DFT-PBEsol gives a RhCo4Al5(101) slab (space group P4/mmm, no. 123) (11.2 Å thick film) a surface energy σ of 2.95 J/m^2. EV93 predicts that a strontium zincate(11-20) slab (space group R-3m, no. 166) (7.6 Å thick film) has a calculated smallest direct gap of 2.527 eV. In experiments on SrZnO2 (Pnma), the band gap is 3.95 eV (nanostructure, optical absorption edge). evGW0@r²SCAN predicts that the point defect Se_Si (site 1 of 2) in β-B3Si (1-in-16 replacement) has a calculated largest eigenvalue gap in the neighborhood of the Fermi level of 1.859 eV and a calculated E_gap (HOMO-LUMO) of 1.859 eV. In the lab, undoped B3Si (Imma) shows a band gap of 2.0 eV (diffuse reflectance). DFT-HSE06 gives a BaLa3(110) slab (space group P4/mmm, no. 123) (10.5 Å thick film) a N(E) within ~0.2 eV of EF of 1.411 states/eV per atom. DFT-r2SCAN gives B substituting for N in δ-WN (space group P-6m2) (5.56% B) a length of lattice vector a of 2.865 Å, a c of 2.877 Å, an average distance from the dopant site to its 6 nearest neighbors of 2.197 Å and a ΔV/V (per-atom volumes) of 0.452 %. MACE-MPA-0 (machine-learned potential) predicts that the point defect Mo_Ti in Ti2AlC MAX phase (1-in-16 replacement) has an energy of substitution of 0.67 eV. DFT-HSE06 predicts that Fe9Al2In10 (space group C2, no. 5) has a net magnetization of 1.07 μB/atom. DFT (LDA) predicts that the point defect Ag_In^0 in Ca2AgIn (space group Fm-3m, no. 225) (32-atom host supercell) has a N(E) within ~0.4 eV of EF of 0.652 states/eV per atom. DFT-r2SCAN gives the point defect Zr_Hf in Hf2PdCu (space group P4/mmm, no. 123) (1-in-16 replacement) a N(E) within ~0.4 eV of EF of 0.866 states/eV per atom. DFT-HSE06 gives a cadmium(II) sulfide(11-20) slab (space group R3m, no. 160) (10.3 Å thick film) a calculated smallest direct gap of 2.615 eV. Experiment gives bulk CdS (P63mc) a band gap of 2.45 eV (298 K). DFT-r2SCAN predicts that the point defect V_Al^0 (next to 7 Al, 3 Rh and 1 Ti) in TiRh2Al8 (space group Immm, no. 71) (33-atom host supercell) has an average nearest-neighbor outward relaxation at the defect site of -0.034 Å and a maximum displacement of a host atom from its unrelaxed position of 0.230 Å. HLE16 gives La substituting for Sc in Sc4C3 (space group I-43d) (1 in 16) a calculated largest eigenvalue gap in the neighborhood of the Fermi level of 0.609 eV and a calculated E_gap (HOMO-LUMO) of 0.609 eV.